DFT results

Task: estimate the AM05 result for a 2D form of Sb4SeTe5.
Answer: ionization potential 4.84 eV

Q: What does HSE06 give for Al substituting for Zn (12-fold site) in Zr3Zn3N (Fd-3m) (1 in 12)?
A: The substitution energy is -0.52 eV.

Task: estimate the r2SCAN+SOC result for a neutral Ge-on-Rh antisite in LaRh2GaGe (I4mm) (25-atom cell).
Answer: density of states within about 0.4 eV of the Fermi level 0.531 states/eV per atom

Task: estimate the r2SCAN+rVV10 result for a N(O) center in Cl4ORe (I4, tetragonal) (1 out of 5).
Answer: net spin moment of the cell 4 μB and largest spin moment on one atom 0.400 μB

Task: estimate the r2SCAN result for Be2Cd3SSe4 (Imm2, orthorhombic).
Answer: volume 23.0 Å³/atom

Q: What does DD-RSH-CAM give for a Zr(Li)^{0} center (site 2 of 2) in Li2Rb2Te4Zr (C2, monoclinic) (36-site supercell)?
A: The calculated widest gap near the Fermi level is 1.739 eV, the calculated gap between filled and empty levels is 1.739 eV, the net spin moment of the cell is 1 μB and the largest spin moment on one atom is 0.243 μB.

Task: estimate the HSE12 result for GeIrMg(100) surface (P4/nmm, tetragonal) (12.2 Å thick film) (remark: doubtful: it includes the strain energy of another functional's geometry).
Answer: surface energy 1.43 J/m2

Task: estimate the HSE03 result for Cl2Cs2F4Rh (I4/mmm, tetragonal).
Answer: magnetic moment 0.11 μB/atom

Q: What does vdW-DF3-opt2 give for AuCu (I41/amd) (remark: doubtful: it includes the strain energy of another functional's geometry)?
A: The formation energy is -0.03 eV/atom.
Measurements on AuCu (P4/mmm) find a formation enthalpy of -17.99 kJ/mol (320 K, liquid tin solution calorimetry).

Q: What does HSE06+D3 give for Br6NaTa (C2/m, monoclinic)?
A: The calculated smallest direct gap is 3.007 eV.

Q: What does PBEsol+D3 give for a C(O) center (site 1 of 3) in Cu3O5Sr2 (Cmmm, orthorhombic) (20% C-doped)?
A: The density of states within about 0.4 eV of the Fermi level is 0.304 states/eV per atom.

Task: estimate the r2SCAN+SOC result for an Ag(In) center in In2PtSc (Cmcm, orthorhombic) (1 out of 16).
Answer: density of states within about 0.4 eV of the Fermi level 0.373 states/eV per atom

Task: estimate the rVV10 result for a Ta(V) center in NbS5V (P21/m, monoclinic) (1 out of 4) (remark: doubtful: the cell isn't fully relaxed).
Answer: substitution energy -0.62 eV

Q: What does PET-MAD-S 1.6+D3(BJ) (machine-learned potential) give for a sheet of SnGeSSe3 (Cm) (1 layer)?
A: The formation energy is -0.25 eV/atom.

Q: What does PET-OMAD-S+D3(BJ) (machine-learned potential) give for Hg2STe2Zn(100) surface (I-4m2, tetragonal) (10.9 Å thick film)?
A: The surface energy is 0.45 J/m2.

Task: estimate the r2SCAN+SOC result for a 2D form of PdPtSe4 (C2/m, monoclinic) (number of layers: 1).
Answer: ionization potential 5.62 eV